In the lab, Co2MnSn (Fm-3m) shows an ordered moment of 0.75 μB (L2_1, for Co) and an ordered moment of 3.6 μB (L2_1, for Mn). At the r2SCAN+D3 level, Heusler Co$_{2}$MnSn shows a spin moment of Co of 1.06 μB and a spin moment of Mn of 3.37 μB.
According to vdW-DF3-opt2, Co3S4 (Fd-3m) has a spin moment of Co of 0.00 μB.
At the BLYP level, tetragonal LaCoGe$_{3}$ (I4mm, tetragonal) shows a spin moment of Co of 0.00 μB.
According to HSEsol, spherocobaltite (cobalt carbonate) has a spin moment of Co of 2.63 μB.
At the LDA level, YCo3B2 (P6/mmm) shows a spin moment of Co of 0.00 μB.
According to LDA, cubic Co$_{3}$Al$_{2}$Si$_{3}$O$_{12}$ (Ia$\bar{3}$d, cubic) has a spin moment of Co of 2.49 μB.
At the r2SCAN0 level, B20 cobalt monosilicide shows a spin moment of Co of 1.23 μB.
Experiment gives Co2FeSi (Fm-3m) an ordered moment of 1.2 μB (L2_1 full Heusler, for Co, 300 K, XMCD at L2) and an ordered moment of 2.6 μB (L2_1 full Heusler, for Fe, 300 K, XMCD at L2). At the r2SCANh level, cubic Co$_{2}$FeSi (Fm$\bar{3}$m, cubic) shows a spin moment of Co of 1.57 μB and a spin moment of Fe of 3.23 μB.
According to HSE06+D3, tetragonal CoGa$_{3}$ (P4$_{2}$/mnm, tetragonal) has a spin moment of Co of 0.00 μB.
Experiment gives KCoF3 (Pm-3m) an ordered moment of 3.3 μB (perovskite, for Co). At the vdW-DF-cx level, perovskite potassium cobalt fluoride shows a spin moment of Co of 2.46 μB.
At the PBEsol level, CoB (Pnma) shows a spin moment of Co of 0.00 μB.
In experiments on Co2FeGe (Fm-3m), the ordered moment is 2.56 μB (for Fe, 5 K, powder neutron diffraction). According to OFR2, Heusler Co$_{2}$FeGe has a spin moment of Co of 1.47 μB and a spin moment of Fe of 2.96 μB.
According to vdW-DF3-opt2, orthorhombic cobalt gallate (Imma, orthorhombic) has a spin moment of Co of 2.44 μB.
According to vdW-DF3-opt2, alpha-dicobalt silicide has a spin moment of Co of 0.32 μB.
According to revPBE+D3, monoclinic Na$_{7}$Co$_{2}$O$_{6}$ (C2/c, monoclinic) has a spin moment of Co of 2.35 μB and a spin moment of O of 0.26 μB.
In the lab, Co2MnSi (Fm-3m) shows an ordered moment of 0.75 μB (Heusler, for Co) and an ordered moment of 3.6 μB (L21, for Mn). At the PBE level, Heusler Co$_{2}$MnSi shows a spin moment of Co of 1.07 μB and a spin moment of Mn of 2.89 μB.